Simulation summary

At the PET-OMat-S (machine-learned potential) level, chalcopyrite ZnSnAs<sub>2</sub> shows a bulk modulus of 51 GPa.

At the SevenNet-l3i5 (machine-learned potential) level, HfTeO<sub>4</sub> [Cmmm] shows a bulk modulus of 158 GPa.

According to DFT (r2SCAN), rocksalt CdTe has a bulk modulus of 54 GPa. In experiments on it, the bulk modulus is 68.7 GPa (6-coordinate, high-pressure phase).

According to DFT (PBEsol), Nb has a bulk modulus of 181 GPa. Experiment gives it a bulk modulus of 170.3 GPa (bcc, polycrystal, 298 K).

According to DFT (r2SCAN), stishovite (SiO<sub>2</sub>) has a bulk modulus of 310 GPa. Measurements on it find a bulk modulus of 313 GPa (rutile type, single crystal, single-crystal XRD compression).

At the DFT-LDA level, rock-salt SnS [Fm-3m] shows a bulk modulus of 66 GPa. As measured, SnS (alpha) has a bulk modulus of 36.6 GPa.

According to SevenNet-l3i5 (machine-learned potential), Hf2CoNi3Si4 [C222] has a bulk modulus of 199 GPa.

At the DFT (PBEsol) level, InGaPSb [Pmm2] (on the lattice of InGaAsSb) shows a bulk modulus of 44 GPa.

At the MACE-MPA-0 (machine-learned potential) level, HfNbSi<sub>2</sub>O<sub>8</sub> [I-4m2] shows a bulk modulus of 204 GPa.

At the MACE-MPA-0 (machine-learned potential) level, InAl<sub>2</sub>Sb<sub>3</sub> [P3m1] shows a bulk modulus of 46 GPa.

At the DFT (PBE) level, rocksalt NbC [Fm-3m] shows a bulk modulus of 302 GPa. As measured, it has a bulk modulus of 281 GPa (powder, synchrotron X-ray diffraction in a diamond anvil cell to 38 GPa).

At the DFT (PBE) level, K2Ca2AsBi [P4mm] shows a bulk modulus of 19 GPa.

At the DFT (PBEsol) level, Sr2TiPbO6 [P4/mmm] shows a bulk modulus of 136 GPa.

According to PET-OMat-S+D3(BJ) (machine-learned potential), ScGa<sub>2</sub>Al<sub>2</sub>N<sub>5</sub> [P1] has a bulk modulus of 221 GPa.

According to PET-OMAD-S (machine-learned potential), Pd [Fm-3m] has a bulk modulus of 206 GPa. As measured, Pd (Fm-3m) has a bulk modulus of 189 GPa (isothermal).

At the PET-OMat-S (machine-learned potential) level, Hf<sub>8</sub>Al<sub>4</sub>CN<sub>3</sub> [P-3m1] shows a bulk modulus of 146 GPa.